vanadium-gallium (#194), constrained to the V3Sn lattice; HISS; N(E) within ~0.2 eV of EF 0.571 states/eV per atom; degree of spin polarisation around EF -11.13 %; maximum spin magnetic moment on a single atom 1.567 Bohr magnetons
PdTe2Br6 (P-1), at 8 GPa; HSE06+D3(BJ); calculated VBM–CBM gap 1.5 eV
Au2Sn2Te3 (#64); DFT (r2SCAN) (remark: doubtful: it includes the strain energy of another functional's geometry); E_f -0.1 eV per atom
chalcopyrite zinc germanium diarsenide (#122), at a pressure of 1 GPa; mBJ; calculated smallest direct gap 1.125 eV; vs measured: ZnGeAs2 (chalcopyrite, I-42d) at ambient pressure: band gap 1.15 eV (at Γ)
COTe (R3m); HSE06+D3; mean atomic volume 30 Å3/atom
TeSe3O (#1); mTASK; electron band mass 1.14 m0
Al8PAs3Sb4 (C2), -0.75% uniaxial strain along [010]; HSE06@PBE; calculated smallest direct gap 1.742 eV
cobalt digermanide (#64), uniaxially strained by +1% along [100]; DFT (r2SCAN); maximum distance from Co to its first-shell neighbors 2.546 angstrom; average strain perpendicular to the loading direction -0.251 %
LiPd2Zn (#225); hybrid DFT (HSE06); calculated VBM–CBM gap 0.0 eV
FeIr4Zn2Sn (P4/mmm); hybrid DFT (HSE06); N(E) within ~0.2 eV of EF 0.150 states/eV per atom; degree of spin polarisation around EF 6.52 %; maximum spin magnetic moment on a single atom 3.711 Bohr magnetons
Mn4CoPtNi4 (#83), ε_biax = +3% in the (001) plane; DFT (PBEsol) (remark: not the ground state); N(E) within ~0.2 eV of EF 1.009 states/eV per atom; degree of spin polarisation around EF 15.22 %; maximum spin magnetic moment on a single atom 3.148 Bohr magnetons; E_strain 11.43 meV/atom; ⟨σ∥⟩ (tension positive) 4.591 GPa
Ir2Mo2Si3Ge (P4mm); vdW-DF-cx; calculated VBM–CBM gap 0.0 eV
AgSbF4 (Pmn21); DFT (PBEsol) (remark: doubtful); harmonic average of the effective mass of holes over crystal directions 5.529 m0
NiPd2Fe (#123); optB88-vdW+SOC; N(E) within ~0.2 eV of EF 0.911 states/eV per atom; maximum spin magnetic moment on a single atom 3.092 Bohr magnetons; largest magnitude of the atomic orbital moment μL 0.072 Bohr magnetons
RbHfBr3 (#194); DFT (PBEsol) (remark: doubtful: the cells may be in different spin or electronic states, so their differences needn't come from the stated change); unit-cell edge length c 5.643 angstrom
Zr5N4 (#166), at a pressure of 15 GPa; DFT (r2SCAN); volume change -5.950 %
HfZr3Sb2P2 (#156), ε_biax = -0.5% in the (10-10) plane; hybrid DFT (HSE06); calculated VBM–CBM gap 0.0 eV
In6WO12 (R-3), +2.4% uniaxial strain along [0001]; DFT (r2SCAN); mean atomic volume 13 Å3/atom; vs measured: unstrained In6WO12 (R-3): volume 12.19 Å³/atom (diffraction)
C2I4O2Pt2 (#15), at a pressure of 2 GPa; GW (G0W0 from r2SCAN); calculated smallest direct gap 2.931 eV
CaAuAs (P-6m2), -1.2% uniaxial strain along [1-100]; MACE-MPA-0 (machine-learned potential); mean atomic volume 23 Å3/atom
D03 trimanganese silicide; SCAN+rVV10; mean atomic volume 12 Å3/atom; vs measured: volume 11.71 Å³/atom (diffraction)
HfTiZr4Si4 (P4/m), +2% biaxial strain in the (001) plane, other dimensions held; MGGAC; N(E) within ~0.2 eV of EF 0.752 states/eV per atom
Y6ScInN8 (#12), ε_biax = +2% in the (001) plane; optB88-vdW; calculated smallest direct gap 0.699 eV
Hg2SnSiAs4 (#121); DFT (PBEsol); mean atomic volume 26 Å3/atom
EuAuP (#119); PET-OMat-S (machine-learned potential); E_f -0.9 eV per atom
CrRuIrGa (R3m), -1% uniaxial strain along [1-100]; PET-OMat-S (machine-learned potential); mean atomic volume 14 Å3/atom
hafnium(IV) telluride (#186); r2SCAN+rVV10; N(E) within ~0.2 eV of EF 0.193 states/eV per atom
CaPtO3 (Cmcm); GW (G0W0 from r2SCAN); calculated smallest direct gap 3.092 eV
Cs4Li3AgTi2Te8 (C2); B3LYP; calculated smallest direct gap 2.664 eV
MgCdMn2Te4 (#160); PBEsol+DMFT (remark: not the ground state); maximum PM-phase persistent d-shell moment 4.833 Bohr magnetons; instantaneous d-shell moment (maximum over sites) 4.850 Bohr magnetons
TiTaFeCo (F-43m), -1% biaxial strain in the (001) plane; LDA (VWN); N(E) within ~0.2 eV of EF 1.207 states/eV per atom; average Fermi velocity 2.737 10⁵ m/s; degree of spin polarisation around EF 4.88 %; maximum spin magnetic moment on a single atom 0.648 Bohr magnetons
hexagonal gadolinium(III) oxide (#164), ε_biax = +1.6% in the (11-20) plane; DFT (PBEsol); strain perpendicular to the (11-20) plane -1.546 %